Calculated properties

intermetallic Y₂RhPt(2 1 1) (Fm3̄m) by DFT-r2SCAN -> surface energy γ 1.30 J/m²
MoSe₂ monolayer with 2 Se removed and 3 H added (configuration 228624) by our DFT code (PBEsol) -> energy change from the start -2.90 eV
silver magnesium tantalum oxide Ag₃Mg₂TaO₆ (P6₃22) by DFT-r2SCAN -> V/N 12.9 Å^3/atom
lead telluride PbTe₃ (I4/mcm) by r²SCAN+rVV10 -> V/N 34.3 Å^3/atom
yttrium tantalum carbide YTaC₂ (Pnma) by DFT-r2SCAN -> V/N 13.9 Å^3/atom
intermetallic YZrPd₂ (Pmmn) by DFT-r2SCAN -> E_form -0.77 eV/atom
barium niobium fluoride BaNbF₆ (P1̄) by DFT-r2SCAN -> calculated energy band gap 0.82 eV
PaN (Fm-3m), (331) surface by DFT-PBE -> vacuum work function 2.96 eV
LaRhH (Cmcm), (001) surface by r²SCAN+rVV10 -> surface energy γ 0.45 J/m²
intermetallic Sc₃Mg₂Hf₂Al₁₃ (P4/mmm), hydrogen interstitial by DFT-r2SCAN -> binding energy for single-H insertion -0.12 eV, relaxation volume of one H interstitial 0.3 Å3
cesium lithium indium oxide Cs₂Li₃InO₄ (P4₂/nnm) by DFT-r2SCAN -> E_form -1.73 eV/atom
spinel CdAl₂Se₄ by DFT-r2SCAN -> V/N 22.9 Å^3/atom; vs measured: CdAl2Se4 (I-4): volume = 25.20 Å³/atom (diffraction)
HoNiIn2 (Cmcm) by DFT-r2SCAN -> mass density 9.26 g/cm3, energy above the lowest-energy combination of other phases -19 meV atom⁻¹, total density of states (TDOS) at EF 0.40 per eV per atom
(S, Y)-codoped Σ5(210) GB in Fe by our DFT code (PBE) -> grain-boundary energy γGB -1.86 J/m², average segregation energy -1.96 eV per solute, GB excess volume 2.01 Å
MoTe₂:Sb (N_Sb = 10^20.1 cm⁻³, T_growth = 800 °C, anion share = 0) by VASP (PBEsol with hybrid band edges) (remark: an upper limit) -> log₁₀(compensating charge density/cm⁻³) 12
Zr₂N₂Se (P6₃/mmc) by r²SCAN+rVV10 -> mass density 6.32 g/cm3, energy above the lowest-energy combination of other phases -162 meV atom⁻¹, cohesive energy 6.80 eV/atom
zinc sulfide ZnS (P4/nmm) by r²SCAN+rVV10 -> E_form -0.71 eV/atom; vs measured: ZnS (β, F-43m): formation enthalpy = -203 kJ/mol
Al₃Sc with 6% Re substituted for Sc by our DFT code (PBE) -> antiphase boundary energy on the slip plane 279 mJ/m², cross-slip plane antiphase boundary energy 171 mJ/m², relative change in unit-cell parameter caused by the solute -1.31 %
sodium tin fluoride NaSnF₃ (R3̄), (0001) face by HSE06, with the vacuum from r²SCAN+rVV10 -> HSE06 ionization potential 5.73 eV, EA (HSE06) 2.12 eV
CuBe (B2) at Be richness 0.8 by DFT-PBE -> avg. workfunction 4.41 eV, spread of work function values 124 meV
SrLaAl6 (Amm2) by DFT-r2SCAN -> mass density 3.47 g/cm3, energy above the lowest-energy combination of other phases 16 meV atom⁻¹, cohesive energy 3.77 eV/atom, total density of states (TDOS) at EF 0.34 per eV per atom
Ge grown at 800 °C and doped with Ga to 10^20.08 cm⁻³ by HSE (25% exact exchange in Si, 33% in Ge) -> acceptor depth 0.00983 eV
intermetallic La₂TbAl₆ (P6/mmm) by DFT-r2SCAN -> E_form -0.50 eV/atom
CsBa2Sn6 (P-3m1), (0001) surface, another cut by DFT-PBE -> surface energy γ 0.34 J/m²